Calculated properties

HISS predicts that Co1 Pt7 (Fm3̄m, cubic) (remark: doubtful) has a volume per atom of 14.8 Å³ per atom.
DFT (PBEsol) predicts that CsRbLi2Cd2Te4 (C222) has a volume per atom of 31.9 Å³ per atom.
r2SCAN meta-GGA predicts that Ge1 Mn7 (Fm3̄m, cubic) has a volume per atom of 15.2 Å³ per atom.
optB88-vdW gives Cr1 Ru4 V5 (P4/mmm, tetragonal) a volume per atom of 13.4 Å³ per atom.
r2SCAN meta-GGA gives As1 Ga1 In3 N3 (P3m1, trigonal) a volume per atom of 17.1 Å³ per atom.
MACE-MPA-0 (machine-learned potential) predicts that In2 Ni1 Pd1 (Pmm2, orthorhombic) (+0.5% isotropic strain within the (001) plane) has a volume per atom of 16.9 Å³ per atom.
HSE06 hybrid DFT predicts that pyrite-type cobalt phosphosulfide has a volume per atom of 13.0 Å³ per atom.
BEEF-vdW predicts that As3 Ca3 Mg6 N1 Sb2 (P31m, trigonal) has a volume per atom of 24.8 Å³ per atom.
r2SCAN+SOC gives MgWN2 (P63/mmc) a volume per atom of 9.7 Å³ per atom.
r2SCAN meta-GGA predicts that Cd2 Cs1 Na2 O4 Rb1 (C2, monoclinic) (-2.4% isotropic strain within the (001) plane) has a volume per atom of 18.2 Å³ per atom.
DFT (PBEsol) predicts that In3Ga2P4As (I-4m2) (at 6 GPa) has a volume per atom of 22.0 Å³ per atom.
r2SCAN meta-GGA predicts that Mn2 Ni1 Sn1 (P4/mmm, tetragonal) has a volume per atom of 15.2 Å³ per atom.
In the lab, unstrained B2 Ce3 N3 Ni2 (I4/mmm) shows a volume of 13.01 Å³/atom (diffraction). PET-OMat-S (machine-learned potential) predicts that B2 Ce3 N3 Ni2 (I4/mmm, tetragonal) (+1% isotropic strain within the (001) plane) has a volume per atom of 13.1 Å³ per atom.
rev-vdW-DF2 predicts that NbOI2 (C2/m) has a volume per atom of 27.0 Å³ per atom.
AM05 predicts that Fe1 Sn8 (P6̄2m, hexagonal) has a volume per atom of 24.2 Å³ per atom.
HISS gives Ca1 S3 Si1 (Pm3̄m, cubic) a volume per atom of 19.0 Å³ per atom.
HSE12 predicts that Cd1 Mg1 Te4 Zn2 (P3m1, trigonal) has a volume per atom of 31.5 Å³ per atom.
r2SCAN+rVV10 predicts that Ag4 In1 Sb1 Sn2 (I4/mmm, tetragonal) has a volume per atom of 23.2 Å³ per atom.
DFT (PBEsol) predicts that Cr1 Mg1 O10 Si4 (P4/ncc, tetragonal) has a volume per atom of 12.0 Å³ per atom.
HSE06 hybrid DFT predicts that Ba3 O7 Sn2 (Cmmm, orthorhombic) (-0.8% isotropic strain within the (100) plane) has a volume per atom of 15.8 Å³ per atom.
HISS predicts that Co2 Mo3 Ni1 Si3 (P3m1, trigonal) (under uniaxial strain of -2% in the [11̄00] direction) has a volume per atom of 13.6 Å³ per atom.
DFT (PBEsol) gives InYSe2 (Cmme) a volume per atom of 24.1 Å³ per atom.
r2SCAN meta-GGA predicts that Hg1 Pb3 Se5 Sn1 (R3m, rhombohedral) has a volume per atom of 27.8 Å³ per atom.
DFT (PBEsol) gives As1 Ba4 Hg2 P3 (P1, triclinic) (Cm ordered phase, 44% dissimilar pairs) (remark: doubtful: it relaxed to a cell whose proportions differ from the given one's by over 8%) a volume per atom of 29.8 Å³ per atom.
DFT (PBEsol) gives Al4 Co1 Ni1 Rh2 (P4mm, tetragonal) a volume per atom of 12.3 Å³ per atom.
PET-OMAD-S (machine-learned potential) predicts that Mg1 Pd2 Zr1 (P6₃/mmc, hexagonal) has a volume per atom of 17.5 Å³ per atom.
In the lab, PdSn3 (Cmce) shows a volume of 22.60 Å³/atom (diffraction). MACE-MPA-0 (machine-learned potential) gives PdSn3 (Pmmn) a volume per atom of 23.9 Å³ per atom.
r2SCAN+rVV10 predicts that Mo2 N4 V1 Zr1 (P2/m, monoclinic) (P2/m ordered phase, 44% dissimilar pairs) has a volume per atom of 10.2 Å³ per atom.
r2SCAN+D3(BJ) gives 2H-vanadium disulfide (P6₃/mmc, hexagonal) a volume per atom of 17.4 Å³ per atom.
r2SCAN meta-GGA gives Ti3W3C4 (P3m1) a volume per atom of 12.2 Å³ per atom.
r2SCAN meta-GGA gives Mg2AgAlTe4 (I-42m) (-0.5% biaxial strain in the (100) plane) a volume per atom of 32.1 Å³ per atom.
As measured, unstrained PtMn (P4/mmm) has a volume of 13.79 Å³/atom (diffraction). DFT (PBEsol) gives PtMn (P4/mmm) (+2% biaxial strain in the (100) plane) a volume per atom of 14.3 Å³ per atom.